First-principles data

As measured, unstrained SnS2 (P-3m1) has a highest zone-centre phonon of 339 cm⁻¹ (single crystal, room-temperature far-infrared reflectivity). SnS2 in I-42d (-1.2% biaxial strain in the (001) plane) was studied in PBE (remark: without LO-TO splitting), where its highest Γ-point phonon frequency equals 337 cm-1. Within PBEsol, CsCl-type RhY (remark: without LO-TO splitting) is found to have a highest Γ-point phonon frequency of 146 cm-1.